DFT results

Formula; Symmetry; System; Functional; Remark; Result; lab value
zinc-blende GaAs; F-43m; -; r2SCAN; doubtful: it includes the strain energy of another functional's geometry; formation enthalpy -0.45 eV/atom; formation enthalpy -71 kJ/mol (298 K)
ZrPtSi; Pnma; -; PET-OMat-S (machine-learned potential); -; formation enthalpy -1.17 eV/atom; -
rhombohedral HfPbO2F2; R3m, #160; -; WC; -; computed lowest direct bandgap 3.499 eV; -
orthorhombic Mo2WNbS8; Imm2, #44; -0.5% biaxial strain in the (010) plane; PBE+D3(BJ); -; "density of states N(E) averaged over approximately EF ± 0.4 eV 0.231 states/eV per atom; strain energy per atom 0.759 meV atom⁻¹; mean in-plane stress σ∥ (positive = tensile) -1.402 GPa"; -
tetragonal Ni2LuB2C; I4/mmm, #139; -0.75% uniaxial strain along [110]; PBEsol; -; computed energy gap 0.00 eV; unstrained Ni2LuB2C (I4/mmm): band gap 0 eV (a metal, no gap)
orthorhombic SnCd3Te4; Imma, #74; -; PET-OMAD-S (machine-learned potential); -; V/N 27.8 A^3/atom; -
K2CdSe2O6; R-3m; +1% biaxial strain in the (0001) plane, other dimensions held; PBE; -; static dielectric constant ε0 12.5; -
wurtzite InAs; -; -; PBEsol; -; lowest zone-center optical phonon frequency (negative if imaginary) 36.42 cm-1; -
rhombohedral ScTiLa2O6; R-3, #148; -; PBEsol; -; "D(EF) 0.251 states/eV per atom; electron spin polarization in an energy window around EF 96.63 %; maximum atom-resolved spin moment 0.639 Bohr magnetons"; -
Cs2Cu2Br5I; Fmm2; -; PBE; doubtful; mean distance between the Cu site and its first-shell neighbors 2.458 Å; -
orthorhombic SnGeSi2O8; Cmm2, #35; -2% biaxial strain in the (001) plane; PBEsol; -; V/N 9.0 A^3/atom; -
GeSb2Te4; -; atomically thin sheet; PBE; without LO-TO splitting; ω_max(Γ) 184 cm-1; -
trigonal Ge2Ga2S5; P-3m1, #164; -; PBE; doubtful: it includes the strain energy of another functional's geometry; formation enthalpy -0.36 eV/atom; -
orthorhombic PdCoFe2; Cmmm, #65; -; MACE-MPA-0 (machine-learned potential); without LO-TO splitting; ω_max(Γ) 237 cm-1; -
NbMo2; P-3m1; +1.2% biaxial strain in the (0001) plane; r2SCAN; -; lattice strain Δd/d0 of the (0001) planes -1.277 %; -
NbVO5; Cm; +0.8% biaxial strain in the (001) plane; PBEsol; -; "lowest zone-center optical phonon frequency (negative if imaginary) 44.73 cm-1; average ε∞ 5.879; directionally averaged long-wavelength refractive index 2.425"; -